DFT results

compound & space group & case & functional & remark & result & experiment \\
\hline
ordered HfSn0.5Ge0.5O4 & Cmmm & - & r2SCAN & - & calculated lowest direct band-gap energy E_dir 2.650 eV & - \\
BaSrTe2 & R3m & - & PBEsol & - & calculated lowest direct band-gap energy E_dir 2.044 eV & - \\
MgZn6Se5Te2 & R3m & - & GW (G0W0 from r²SCAN) & - & calculated lowest direct band-gap energy E_dir 1.626 eV & - \\
ordered Sc0.5Al0.5N & Pmmn & under uniaxial strain of -1.5% in the [100] direction & AM05 & - & calculated lowest direct band-gap energy E_dir 0.745 eV & - \\
Mg2ZnO3 & I4/mmm & at 4 GPa & WC & - & calculated lowest direct band-gap energy E_dir 3.580 eV & - \\
Na2Ga2O2SSe & Pm & (001)-plane biaxial strain: +1% & PBEsol & - & calculated lowest direct band-gap energy E_dir 2.360 eV & - \\
LuCuO2 & P6_3/mmc & - & LAK & - & calculated lowest direct band-gap energy E_dir 3.134 eV & - \\
In3NP2 & Imm2 & - & HSE06 & - & calculated lowest direct band-gap energy E_dir 0.267 eV & - \\
Cs2Na2Mg4As3P & I4mm & - & HSE06 & - & calculated lowest direct band-gap energy E_dir 1.542 eV & - \\
BaSrAuAs & F-43m & - & DD-r²SCANH & - & calculated lowest direct band-gap energy E_dir 1.296 eV & - \\
ordered Mg0.25Cd0.25Zn0.5S & I-42m & - & DD-PBE0 & - & calculated lowest direct band-gap energy E_dir 3.521 eV & - \\
PbSnTeSe & P2_1/m & +2.4% [100]/[010] shear strain & HISS+SOC & doubtful: the cell may not be fully relaxed & calculated lowest direct band-gap energy E_dir 0.671 eV; E_strain 1.650 meV per atom; τ 0.634 GPa & - \\
ordered Sc0.5In0.5N & R3m & - & TM & - & calculated lowest direct band-gap energy E_dir 0.913 eV & - \\
AgBO2 (silver metaborate) & C2/c & - & GW (G0W0 from r²SCAN) & - & calculated lowest direct band-gap energy E_dir 3.644 eV & - \\
LuSi2NbO8 & I-4m2 & - & HSE06 & - & calculated lowest direct band-gap energy E_dir 4.463 eV & - \\
SnS (tin monosulfide) & Pnma & under uniaxial strain of +1.2% in the [001] direction & WC & - & calculated lowest direct band-gap energy E_dir 0.673 eV & unstrained SnS (orthorhombic puckered-layer (Pmcn), Pnma): smallest direct gap 1.28 eV (300 K, polarized reflection/transmission) \\
ordered Mg0.75Hg0.25S & P-43m & biaxially strained by +3% in the (110) plane, cell otherwise fixed & HSE06 & - & calculated lowest direct band-gap energy E_dir 2.691 eV & - \\
InGa4P2As3 & R3m & - & rev-vdW-DF2 & - & calculated lowest direct band-gap energy E_dir 0.423 eV & - \\
3R delafossite YCuO2 & - & - & HSE06 & - & calculated lowest direct band-gap energy E_dir 4.215 eV & - \\
CN & Pnnm & - & HSE06 & - & calculated lowest direct band-gap energy E_dir 6.093 eV & - \\
CdMgS2 & Pmn21 & +2.4% uniaxial strain along [001] & HSE06 & - & calculated lowest direct band-gap energy E_dir 2.980 eV & - \\
PbHg2TeSSe & P2_1 & - & PBEsol & - & calculated lowest direct band-gap energy E_dir 1.186 eV & - \\
tetradymite-type Sb2SeTe2 & R-3m & +6.75% shear strain between [1-100] and [0001] & evGW0@r²SCAN & - & calculated lowest direct band-gap energy E_dir 0.291 eV & unstrained Sb2SeTe2 (R-3m): band gap 0.34 eV (296 K, optical transmission) \\
Rb2Na2HfS4 & C222 & - & HSE06 & - & calculated lowest direct band-gap energy E_dir 3.867 eV & - \\